When Cs2SbP (P212121) is calculated with r²SCAN+rVV10, the density is 4.38 g/cm³, the energy above competing phases is 47 meV/atom and the cohesive energy is 2.55 eV/atom.
We ran r2SCAN on BaPt2AuGe (P4mm) and found that its formation energy is -0.67 eV/atom.
We ran r²SCAN+U on CaCo2O4 (P2/m) and found that its net magnetic moment is 0.00 μB/atom.
We ran r2SCAN on CaY2Zn4Ge2 (P-3m1) and found that its density is 5.57 g/cm³, its energy above competing phases is 46 meV/atom, its cohesive energy is 3.25 eV/atom and its states at Fermi level is 0.60 per eV per atom.
When YAg4 (I4/m) is calculated with LDA, the density is 9.65 g/cm³ and the states at Fermi level is 0.34 per eV per atom.
We ran r2SCAN on LuReB4 (Cmmm) and found that its volume is 10.0 Å³/atom.
When 1T-platinum ditelluride is calculated with optB86b-vdW, the net magnetic moment is 0.00 μB/atom.
When YSiCl (P-3m1) is calculated with r²SCAN+rVV10, the computed band gap is 0.00 eV.
When Ba2N (dibarium nitride) (R-3m) is calculated with r²SCAN, for the best-conducting or the mean polarisation, the photon energy at which transitions between bands give an ε2 of 1 for the best-conducting or the mean polarisation is 0.33 eV and the energy of the lowest plasmon for the best-conducting or the mean polarisation is 8.31 eV.
Experiment gives Yb2Pb (Pnma) a volume of 31.09 Å³/atom (diffraction). When Yb2Pb (P63/mmc) is calculated with a learned potential, at 300 K with vibrations, on a structure that the potential relaxed and DFT didn't, the volume at 300 K with vibrations by a learned potential is 29.92 Å³ per atom.
When CaAg2As2 (I4/mmm) (element: Ca) is calculated with a learned potential, harmonic, on a structure that the potential relaxed and DFT didn't, the lowest optical phonon at Γ (negative if imaginary) by a learned potential is 36 cm⁻¹, the highest phonon at Γ without the LO shift by a learned potential is 222 cm⁻¹, the lowest phonon among the waves that double the cell (negative if imaginary) by a learned potential is -7 cm⁻¹, the most imaginary phonon (negative, or 0 if there is none) by a learned potential is -25 cm⁻¹ and the top of the phonon spectrum by a learned potential is 222 cm⁻¹.
When Cs2CaSnS4 (I-42m) is calculated with r2SCAN, the formation energy is -1.38 eV/atom.